First-principles data

At the r2SCAN+rVV10 level, Br6H8N2Re in #225 shows a volume of 16.2 Å³ per atom. When Br6H8N2Re (Fm-3m) is measured, the volume is 16.50 Å³/atom (diffraction).

At the DFT-r2SCAN level, Nd2CuO4-type La2O4Pd shows a states at the Fermi level per eV per atom of its element (La 5d) of 0.031, a states at the Fermi level per eV per atom of its element (La 4f) of 0.014, a states at the Fermi level per eV per atom of its element (Pd 4d) of 1.31 and a states at the Fermi level per eV per atom of its element (O 2p) of 0.31.

At the r2SCAN+rVV10 shifted to the HSE06 gap level, Br6LiNa2Sn in #146 shows a refractive index at long wavelengths of 1.98, an electronic permittivity of 3.93, a refractive index at 589 nm of 2.06, a birefringence at long wavelengths of 0.028, a birefringence at 589 nm of 0.086 and an onset of direct absorption at 1 per μm of 0.88 eV.

According to r2SCAN+U+rVV10, Br6CrY in #5 has a mean Bader charge (Y) of 2.08 e, a mean Bader charge (Cr) of 1.49 e and a mean Bader charge (Br) of -0.60 e.

At the r2SCAN+U+rVV10 shifted to the HSE06 gap level, SrPb2MnBr8 in P2/m shows an onset of direct absorption at 1 per μm of 4.05 eV, a theoretical onset above band gap of 0.18 eV, an onset of direct absorption at 10 per μm of 4.42 eV, a direct absorption at 589 nm of 0.00 per μm and an efficiency of an ideal solar cell 0.5 μm thick by direct absorption of 0.0 %.

At the DFT-r2SCAN level, BiF3 in P63/mmc shows a hole mass (in the ab plane) of 12 m_e and a hole mass (along c) of 0.62 m_e.

According to DFT-r2SCAN, YGaAl4 in Immm has an electrons per atom (filled shells, Al 3p) of 2.0 and a band centre from the Fermi level (filled shells, Al 3p) of -3.43 eV.

At the DFT-r2SCAN level, AgAl12Sc4 in #229 shows a states at the Fermi level of 0.34 per eV per atom.

At the DFT-r2SCAN level, the 193Ir Mössbauer resonance in Ga3IrMg2 in #166 shows an isomer shift against Ir metal (Ir) of -0.89 mm/s.

At the r2SCAN+rVV10 level, RbSmGeSe4 in P212121 shows a nearest neighbours (Ge–Se) of 2.32 Å, a nearest neighbours (Sm–Se) of 2.95 Å and a nearest neighbours (Rb–Se) of 3.36 Å.

At the DFT-r2SCAN level, Fe12Hf2P7 in #174 shows a density of 8.48 g/cm³.

At the r2SCAN + SOC level, C6H12O2 in #2 shows a valence spin splitting of 0.00 meV, a valence spin splitting coefficient α of 0.00 eV Å, a conduction spin splitting of 0.00 meV and a conduction spin splitting coefficient α of 0.00 eV Å.

At the r2SCAN+rVV10 shifted to the HSE06 gap level, BaK2SiTe4 in #121 shows a theoretical onset above band gap of 0.99 eV, an onset of direct absorption at 10 per μm of 3.08 eV, a direct absorption at 589 nm of 0.036 per μm and an efficiency of an ideal solar cell 0.5 μm thick by direct absorption of 6.8 %.

At the r2SCAN+rVV10 level, C14H12CoN4 in #15 shows a field gradient Vzz (Co) of 4.69 ×10²¹ V/m², a field gradient's asymmetry (Co) of 0.23, a quadrupole coupling size (Co) of 47.7 MHz and a highest NQR line (Co) of 10.2 MHz.

At the r2SCAN+rVV10 level, BaLaPt2Sb2 in P-3m1 shows a shear modulus of 30.5 GPa, a Young's modulus of 81.1 GPa, a Poisson ratio of 0.33, a density of 9.20 g/cm³, a hydrostatic bulk modulus of 74.7 GPa and a universal anisotropy index of 0.56.

At the DFT-r2SCAN level, Cd2IrK2O6 in #12 shows a hole mass (along a) of 1.3 m_e and a hole mass (along b) of 3.7 m_e.